Calculated properties

Ti2Pt2Cu2InAl (P-4m2) was studied in HSE, where its computed band gap equals 0.00 eV.

Within HSE12+SOC, La2RhZnC (P4/mmm) is found to have a computed band gap of 0.00 eV.

Within r²SCAN, CdMg3S2Te2 (Pm) (+1.5% biaxial strain in the (001) plane, other dimensions held) is found to have a computed band gap of 1.48 eV.

Within MN12-SX, α-GeTe (uniaxial strain ε = -1% along [1-100]) is found to have a computed band gap of 1.26 eV. When unstrained GeTe (distorted rock salt, R3m) is measured, the band gap is 0.6 eV.